Simulation summary

orthorhombic YScGaN$_{3}$ (Imm2) (external pressure of 15 GPa) was studied in GLLB-SC, where its electron effective mass equals 0.40 electron masses.
Within DFT (PBEsol), tetragonal RbGaH$_{4}$ (I$\bar{4}$m2) (sheared by +3% between the [001] and [110] axes) is found to have an electron effective mass of 0.38 electron masses.
trigonal ordered CuIn$_{0.5}$Al$_{0.5}$O$_{2}$ (P$\bar{3}$m1) ((0001) biaxial strain, ε = +1.6%) was studied in DFT (PBE), where its electron effective mass equals 0.55 electron masses.
Within vdW-DF-cx, monoclinic LaScSi$_{2}$O$_{7}$ (C2) (fixed LaLuSi$_{2}$O$_{7}$ cell) is found to have an electron effective mass of 2.34 electron masses.
SrTiO3 (R3m) was studied in DFT-LDA, where its electron effective mass equals 0.60 electron masses. Experiment gives SrTiO3 (Pm-3m) an electron mass of 1.5 mₑ (a cyclotron mass, at a low temperature, by quantum oscillations, on electron-doped single crystals).
Within vdW-DF, trigonal ordered In$_{0.5}$Sc$_{0.5}$N (P3m1) is found to have an electron effective mass of 0.22 electron masses.
Within DFT (PBE), monoclinic PbS$_{2}$O$_{5}$ (P2$_{1}$/c) ((001) biaxial strain, ε = +2%) (remark: doubtful) is found to have an electron effective mass of 1.61 electron masses.
tetragonal ordered Hf$_{0.25}$Zr$_{0.5}$Ti$_{0.25}$O$_{2}$ (I$\bar{4}$2m) (+1.5% strain along [110], no Poisson relaxation) was studied in DFT (PBEsol) (remark: doubtful), where its electron effective mass equals 2.81 electron masses.
Within vdW-DF-cx, α-PbO2-type magnesium hydride ((001) biaxial strain, ε = +1%) is found to have an electron effective mass of 0.51 electron masses.
Within DFT (PBE), tetragonal ordered W$_{0.75}$Mo$_{0.25}$O$_{3}$ (P4) (-3% strain along [001], no Poisson relaxation) is found to have an electron effective mass of 0.24 electron masses.
α-quartz SiO2 (P3221) (+3.6% biaxial strain in the (0001) plane) was studied in DFT (PBE), where its electron effective mass equals 3.21 electron masses. In the lab, SiO2 (amorphous) shows an electron mass of 0.5 m_e (film, tunnelling effective mass, thermally grown thin oxide, Fowler-Nordheim tunnelling).
Within GFN1-xTB (tight binding), rhombohedral HfGeSi$_{4}$N$_{8}$ (R3m) (-3% equibiaxial strain in (10$\bar{1}$0), other strain components zero) (remark: doubtful) is found to have an electron effective mass of 3.03 electron masses.
LuScTaNbO8 (P2) was studied in DFT (PBEsol), where its electron effective mass equals 2.62 electron masses.
trigonal CsBMo$_{2}$O$_{8}$ (P$\bar{3}$m1) was studied in DFT (r2SCAN) (remark: doubtful), where its electron effective mass equals 3.20 electron masses.
Within DFT-LDA, B5P3Sb2 (R3m) is found to have an electron effective mass of 0.31 electron masses.
rhombohedral InGaO$_{3}$ (R3c) ((11$\bar{2}$0) biaxial strain, ε = +3%) was studied in GLLB-SC, where its electron effective mass equals 0.22 electron masses.